DFT results

Task: estimate the r2SCAN result for Th2Si in No. 140.
Answer: volume 27.3 Å³ per atom

Task: estimate the r²SCAN+rVV10 result for LBO (LiB3O5).
Answer: volume 8.8 Å³ per atom
As measured, it has a volume of 8.97 Å³/atom (248 K, diffraction).

Task: estimate the r2SCAN result for ZnB2S4 in I-4.
Answer: volume 15.7 Å³ per atom

Q: What does r2SCAN give for BaTiSe3 in Pna21?
A: The volume is 26.4 Å³ per atom.

Task: estimate the r²SCAN+rVV10 result for TlInS2 in No. 227.
Answer: volume 23.5 Å³ per atom
When TlInS2 (P63/mmc) is measured, the volume is 23.43 Å³/atom (diffraction).

Q: What does r2SCAN give for TiFeBC in No. 63?
A: The volume is 9.3 Å³ per atom.

Task: estimate the r²SCAN+U result for CsAgMnO3 in No. 11.
Answer: volume 17.1 Å³ per atom

Q: What does r2SCAN give for UIr2Ge2 in No. 129?
A: The volume is 17.9 Å³ per atom.